DFT results

Task: estimate the OFR2 result for L12 Mn₃Ir.
Answer: formation energy -0.25 eV/atom

Q: What does PBE give for CrB (space group Cmcm)?
A: The formation energy is -0.52 eV/atom.
When it is measured, the formation enthalpy is -75.4 kJ/mol (orthorhombic).

Q: What does PBE+D3 give for fluorite-type CoSi2 (space group Fm-3m)?
A: The formation energy is -0.57 eV/atom.
Experiment gives CoSi2 (Fm-3m) a formation enthalpy of -102.9 kJ/mol, or -0.3555 eV/atom.

Q: What does PBE give for CePt2 (space group Fd-3m)?
A: The formation energy is -1.00 eV/atom.

Q: What does PBE0 give for Mn4Nb2O9 (space group P-3c1)?
A: The formation energy is -2.40 eV/atom.

Q: What does vdW-DF-cx give for Si-wadeite (potassium tetrasilicate)?
A: The formation energy is -2.73 eV/atom.
As measured, K2Si4O9 (triclinic, P-1) has a formation enthalpy of -4315.8 kJ/mol, or -2.982 eV/atom (298 K).

Task: estimate the revPBE+D3 result for rhenium tetraboride (ReB₄) (space group P6₃/mmc, no. 194).
Answer: formation energy -0.26 eV/atom

Q: What does r2SCAN0 give for X2-yttrium monosilicate?
A: The formation energy is -3.72 eV/atom.
Experiment gives it a formation enthalpy of -2868 kJ/mol (high-temperature drop solution calorimetry).